Crystal & Symmetry & System & Functional & Atomic volume [Å³ per atom] & experiment \\
\hline
rock-salt YN & Fm-3m & - & r²SCAN & 15 & volume 14.50 Å³/atom (diffraction) \\
ZnSiAsP & Cc & no spin & r²SCAN & 20 & - \\